compound  symmetry  case  functional  remark  result  measured
zinc monoxide(10-10) surface  -  14.2 Å film  GGA-PBE  -  ionisation energy 5.79 eV  ionisation energy 7.82 eV ((10-10) face)
Li2CdPb  Fm-3m  -  GGA-PBE  doubtful  N(E) within ~0.4 eV of EF 0.277 states/eV per atom  -
B31 nickel monosilicide(001) surface  -  8.4 Å film  vdW-DF-C09  -  N(E) within ~0.2 eV of EF 0.469 states/eV per atom  -
cubic Cu4OSe  P-43m  -  GGA-PBEsol  -  harmonic mean of the directional hole effective masses 0.418 m_0  -